DFT results

## Mg3SnSe2Te2 [R3m]
PBEsol results
cell volume per atom: 25 Å^3/atom

## SnMgSTe [Amm2, #38]
r²SCAN results
cell volume per atom: 27 Å^3/atom

## Au6Sn5 [C2/c], -0.75% biaxial strain in the (001) plane
HSE06 results
cell volume per atom: 23 Å^3/atom

## indium(III) phosphate (InPO4) [P6222, #180]
HSE06 results
cell volume per atom: 18 Å^3/atom
measured: InPO4 (Cmcm): volume 11.75 Å³/atom (diffraction)

## beta-lithium orthotantalate, +2% strain applied along the [001] axis
HSE06 results
cell volume per atom: 9 Å^3/atom
measured: unstrained Li3TaO4 (C2/c): volume 9.43 Å³/atom (293 K, diffraction)

## Hf2Zr2S5Te3 [Pm], -2.4% uniaxial strain along [001]
r²SCAN+D3(BJ) results
cell volume per atom: 26 Å^3/atom

## C11b AlCr2, -2% strain applied along the [100] axis
PBEsol results
cell volume per atom: 12 Å^3/atom

## YMnRuGe2 [I-4m2]
MACE-MPA-0 (machine-learned potential) results
cell volume per atom: 18 Å^3/atom

## Ta4VWMn2 [P4/mmm], +3% biaxial strain in the (001) plane
GAM results
cell volume per atom: 16 Å^3/atom

## LaCoSbS [R-3m]
r²SCAN results
cell volume per atom: 24 Å^3/atom

## Nb3TaAs2N2 [Cm, #8], pressurized to 4.5 GPa
r²SCAN results
cell volume per atom: 14 Å^3/atom

## NiCoFe14 [I4/mmm, #139]
MACE-MPA-0 (machine-learned potential) results
cell volume per atom: 12 Å^3/atom

## molybdenum mononitride (MoN) [Pnma, #62], -1.6% strain applied along the [001] axis
r²SCAN results
cell volume per atom: 10 Å^3/atom
measured: unstrained MoN (P63mc): volume 10.01 Å³/atom (diffraction)

## FeZn13 [C2/m], -1.2% biaxial strain in the (001) plane
PET-OMat-S (machine-learned potential) results
cell volume per atom: 15 Å^3/atom
measured: unstrained FeZn13 (C2/m): volume 14.66 Å³/atom (293 K, diffraction)

## TiMoIr2Co4 [Amm2]
HSE06 results
cell volume per atom: 12 Å^3/atom

## NiSbSe4 [C2/m, #12]
rVV10 results
cell volume per atom: 23 Å^3/atom

## AlCd2AgSe4 [Cm, #8], -1.5% strain applied along the [100] axis
r²SCAN results
cell volume per atom: 27 Å^3/atom

## tetragonal Nb5Ge3, -0.5% equibiaxial strain in (100)
r²SCAN results
cell volume per atom: 17 Å^3/atom

## Li5HCl4 [I4/mmm], +2% uniaxial strain along [110]
SevenNet-0+D3(BJ) (machine-learned potential) results
cell volume per atom: 15 Å^3/atom

## Ti2NbSnS8 [P2/m]
r²SCAN+D3(BJ) results
cell volume per atom: 20 Å^3/atom

## Ru2BaSiP [I4mm, #107], -2% strain applied along the [001] axis
r²SCAN+SOC results
cell volume per atom: 20 Å^3/atom

## 87R-silicon carbide
r²SCAN results
cell volume per atom: 10 Å^3/atom
measured: volume 10.35 Å³/atom (diffraction)

## Ni2CoVSi8 [R-3m, #166], pressurized to 6 GPa
r²SCAN results
cell volume per atom: 13 Å^3/atom

## antiperovskite AlTi3N
SCAN+rVV10 results
cell volume per atom: 14 Å^3/atom